DFT (r2SCAN) gives TaSiC2 in R3m, rhombohedral (uniaxially strained by -2.4% along [1-100]) a volume of 12.1 Å³/atom. SevenNet-l3i5+D3(BJ) (machine-learned potential) predicts that ZrTi3O8 in P1 has a volume of 10.5 Å³/atom. PBE+D3(BJ) gives PbF4 in I4/mmm (at 2 GPa) a lattice constant a of 4.300 Å, a lattice constant c of 7.762 Å, a density of 6.551 g/cm³, a mean distance to the nearest neighbour of 2.049 Å, a longest distance from F to its first shell of neighbours of 2.150 Å and a change in volume of -6.881 %. As measured, PbF4 (I4/mmm) at ambient pressure has a = 4.247, c = 8.028 Å and a density of 6.7 g/cm³ (293 K). DFT (PBEsol) predicts that SnZnCu2S3Se in P1, triclinic (P1-type order, 50% pairs of dissimilar atoms) has a volume of 20.2 Å³/atom. DFT (PBEsol) gives HfS2 in Fd-3m a volume of 22.0 Å³/atom. DFT (PBE) gives HgMgSeTe in P4/mmm a volume of 25.8 Å³/atom. PET-OMat-S (machine-learned potential) predicts that anatase TiO2 in I41/amd (-2.25% uniaxial strain along [001]) has a volume of 11.6 Å³/atom. Measurements on unstrained TiO2 (I41/amd) find a volume of 11.36 Å³/atom (diffraction). DFT (PBEsol) predicts that indium aluminum gallium phosphide (In3AlGa2P6) in P31m, trigonal (under biaxial strain of -1% in the (0001) plane) has a calculated band gap of 1.02 eV.